Calculated properties

When LiWN2H3 (space group P-6m2, no. 187) is calculated with HSE06 with spin-orbit coupling, the CBM spin splitting (HSE06) is 19 meV, the HSE06+SOC band gap is 2.24 eV, the HSE06 spin splitting at the valence band maximum is 520 meV, the offset of the smallest direct gap above the band gap from the HSE06 hybrid functional with spin-orbit interaction is 0.22 eV and the HSE06 VBM valley splitting is 520 meV.
We ran HSE06 with spin-orbit coupling on Bi2Te3 (space group R3m, no. 160) and found that its CBM spin splitting (HSE06) is 396 meV, its HSE06+SOC band gap is 0.33 eV, its HSE06 spin splitting at the valence band maximum is 177 meV, its Rashba parameter at the conduction band minimum (HSE06) is 0.03 eV Å, its offset of the smallest direct gap above the band gap from the HSE06 hybrid functional with spin-orbit interaction is 0.00 eV and its HSE06 VBM valley splitting is 0.000 meV. Experiment gives Bi2Te3 (rhombohedral tetradymite, R-3m) a band gap of 0.13 eV (earlier experiments).